{"compound": "LiCuO2", "space_group": "C2/m", "system": "temperature: 300", "method": "r2SCAN+U", "phonon thermal conductivity in the c direction at 300 K from the BTE with r2SCAN+U force constants [W/mK]": 6.31}
{"compound": "VTc4Si3", "space_group": "I4/mcm, no. 140", "method": "r2SCAN", "enthalpy of formation [eV atom⁻¹]": -0.5}
{"compound": "RuIn3", "space_group": "P42/mnm, no. 136", "system": "temperature: 300", "method": "Boltzmann equation in PET-MAD, on a structure that the potential relaxed and DFT didn't", "κ_C/(κ_P + κ_C) at 300 K (phonon BTE, ML potential) [%]": 4.84, "fraction of the scattering of heat-carrying phonons arising from four-phonon (4ph) processes at 300 K in a Boltzmann transport calculation with a machine learning interatomic potential (MLIP) [%]": 4.6, "thermal-conductivity-weighted median phonon mean free path at 300 K from the BTE with a machine-learning interatomic potential [nm]": 45.3, "a-axis lattice thermal conductivity at 300 K (BTE, machine-learned potential) [W/mK]": 4.23, "b-axis lattice thermal conductivity at 300 K (machine-learned interatomic potential, phonon BTE) [W/mK]": 4.23, "lattice thermal conductivity along the c axis at 300 K (BTE, MLIP) [W/mK]": 3.65, "measured": "thermal conductivity 2 W/(m K) (polycrystal, 290 K, steady state)"}
{"compound": "CuMgCdInTe4", "space_group": "I-4", "method": "r2SCAN+rVV10", "total magnetic moment per atom [μB/atom]": 0.0}
{"compound": "BeW6O12", "space_group": "P1, no. 1", "method": "r2SCAN", "total magnetic moment per atom [μB/atom]": 0.0}
{"compound": "(331)-oriented Ru2NbGe surface", "space_group": "Fm-3m, no. 225", "method": "PBEsol", "work function [eV]": 4.5}
{"compound": "BePt2S3", "space_group": "I-4m2", "system": "carriers: both", "method": "HSE06", "remark": "or more", "m_h* in the heaviest direction (HSE06) [m_e]": 50}
{"compound": "ZnBeTe2", "space_group": "I-42d, no. 122", "method": "MPB, on r2SCAN with the gap of HSE06", "minimum waveguide pitch (two guides, λ = 633 nm) [nm]": 595}
{"compound": "HfZrO4", "space_group": "P-4m2", "method": "r2SCAN", "K_0 [GPa]": 195}
{"compound": "Y2Mg2Ru", "space_group": "I4/mmm, no. 139", "method": "r2SCAN", "total magnetic moment per atom [μB/atom]": 0.0}
{"compound": "TiCu3Al", "space_group": "Cmcm, no. 63", "method": "r2SCAN", "total magnetic moment per atom [μB/atom]": 0.0}
{"compound": "Y2NbRu2", "space_group": "C2/c, no. 15", "method": "anisotropic Eliashberg theory in r2SCAN", "superconducting transition temperature from anisotropic Eliashberg theory with the r2SCAN functional [K]": 2.6}
{"compound": "tetragonal zircon BiVO4", "space_group": "I41/amd", "method": "r2SCAN", "K_0 [GPa]": 125, "measured": "BiVO4 (C2/c): bulk modulus 150 GPa"}
{"compound": "MgZr2N3", "space_group": "P-3m1, no. 164", "system": "spin-orbit: if heavy", "method": "r2SCAN", "ρ(300 K) for 8 nm × 8 nm wire (r2SCAN, SOC-corrected where applicable) [μΩ-cm]": 62.1}
{"compound": "BaPd5Sb4", "space_group": "I-4", "method": "r2SCAN", "G [GPa]": 15, "Young's modulus [GPa]": 43}
{"compound": "Bi2HfO4S", "space_group": "P4/mmm, no. 123", "method": "r2SCAN+rVV10", "electron density-of-states effective mass [m_e]": 0.21, "hole density-of-states effective mass [m_e]": 1.12, "minimum energy separation to the next conduction band for states near the CBM [eV]": 2.14, "effective electron mass m_n* in the direction of lowest mass [m_e]": 0.21, "m*_e along the heaviest axis [m_e]": 0.24, "absolute CBM offset between spin channels [eV]": 0.00}
{"compound": "Zn2Ga2Te3", "space_group": "I41/amd", "method": "HSE06", "calculated min. direct gap [eV]": 0.52, "calculated band gap in the presence of spin-orbit coupling [eV]": 0.47}
{"compound": "NiRu(BO3)2", "space_group": "R-3, no. 148", "method": "r2SCAN+U", "enthalpy of formation [eV atom⁻¹]": -1.9}
{"compound": "Na4Ba3SrTi4Ta4O24", "space_group": "R3m", "method": "at 0 K, r2SCAN+rVV10", "largest component of the clamped Pockels tensor [pm/V]": 103.63, "n³r^S in the optimum orientation [pm/V]": 1211.6, "highest ratio of constant-strain n³r to relative permittivity along the field [pm/V]": 6.47}
{"compound": "Sc2InS4", "space_group": "Fd-3m, no. 227", "method": "r2SCAN, quasi-harmonic to first order", "average linear CTE at 300 K (r2SCAN) [ppm/K]": 14.9, "average linear thermal expansion coefficient from 300 to 1000 K calculated with r2SCAN [ppm/K]": 15.9, "thermodynamic Gruneisen parameter γ_th at T = 300 K from the r2SCAN meta-GGA": 1.57, "α_V B_T (300 K, r²SCAN) [MPa/K]": 2.65}
{"compound": "SrCaNi2H6", "space_group": "Fm-3m, no. 225", "method": "PBEsol", "G [GPa]": 55, "Young's modulus [GPa]": 139}
{"compound": "CaMgSi4", "space_group": "Immm, no. 71", "method": "r2SCAN", "K_0 [GPa]": 62}
{"compound": "zinc blende GaN", "space_group": "F-43m, no. 216", "method": "r2SCAN, of the electrons alone, at long wavelengths", "optical birefringence": 0.000, "real part of the refractive index": 2.346, "measured": "refractive index 2.349 (β, cubic, single crystal, at 500 nm, 298 K)"}
{"compound": "LiMn2Te3", "space_group": "P6322, no. 182", "method": "r2SCAN", "G [GPa]": 18, "Young's modulus [GPa]": 49}
{"compound": "Au2Bi3", "space_group": "P63/mmc, no. 194", "method": "r2SCAN+rVV10", "ρ_calc [g/cm^3]": 12.56, "energy relative to the most stable decomposition products [meV per atom]": 28, "cohesive energy E_c [eV atom⁻¹]": 3.03, "electronic DOS g(E_F) [per eV per atom]": 0.37}
{"compound": "Rb6MnInO6", "space_group": "P2/m, no. 10", "method": "r2SCAN+U", "total magnetic moment per atom [μB/atom]": 0.0}
{"compound": "Bi4Cr3RhO12", "space_group": "R3", "method": "r2SCAN+U", "calculated band gap [eV]": 1.7}
{"compound": "Cu12MgAl3S15Cl", "space_group": "R3m, no. 160", "method": "r2SCAN", "total magnetic moment per atom [μB/atom]": 0.0}
{"compound": "ScSiS3", "space_group": "R-3", "method": "r2SCAN", "enthalpy of formation [eV atom⁻¹]": -1.4}
{"compound": "MgTiN2", "space_group": "I-42d, no. 122", "method": "HSE06", "calculated band gap [eV]": 3.3}
{"compound": "BaSnGePN5", "space_group": "P212121, no. 19", "system": "wavelength: 248, thickness: 2000, diameter: 50, bias: 3, gap: HSE06, bands: semilocal", "method": "AMSET (on r2SCAN's bands)", "photodiode electron mobility μ_n [cm²/Vs]": 75.3, "hole mobility in the photodiode [cm²/Vs]": 5.6}
{"compound": "ZnSi7P2", "space_group": "I-4m2, no. 119", "method": "HSE06", "enthalpy of formation [eV atom⁻¹]": -0.1}